DFT results

PbSn2As2 in R-3m, (01-18) face by r2SCAN+rVV10 => vacuum work function 4.01 eV
In4PbBi3 in I4/mcm, (310) face by r2SCAN+rVV10 => vacuum work function 4.20 eV
Bi4Ta2O11 in P-1 by a search for surface states (r2SCAN) => computed band gap narrowing due to unoccupied surface states 0.01 eV, computed extent of occupied surface states into the band gap 0.00 eV, computed total in-gap energy width of surface states 0.01 eV
In5Sn2Bi5 in C2/m, (10-1) face by r2SCAN+rVV10 => surface energy 0.41 J/m²
orthorhombic zinc germanium nitride by HSE06 => computed VBM–CBM gap 3.25 eV; vs experiment: band gap 3.4 eV (direct)
Na2ZnSiO4 (sodium zinc orthosilicate) in Pc, neutral zinc vacancy (V_Zn), Zn-rich limit by r2SCAN => formation energy E_f 6.89 eV
HfNi4P2 in P42/mnm, (211) face, without spin polarization by r2SCAN => vacuum work function 4.58 eV
La2Rh6P in Fm-3m, (331) face by r2SCAN => surface energy 1.70 J/m²
InAl2N3 in Cmc21 by r2SCAN => magnetic moment 0.00 μ_B/atom
Ca3As4 in Fdd2 by r2SCAN+rVV10 => E_form -1.12 eV per atom
UMn6Ge6 in P6/mmm by r2SCAN (remark: the magnetic order is undecided) => magnetic moment 0.93 μ_B/atom
grumiplucite (Bi2HgS4) in C2/m by r2SCAN+rVV10 => volume per atom 25.3 A^3/atom; vs experiment: volume 25.32 Å³/atom (diffraction)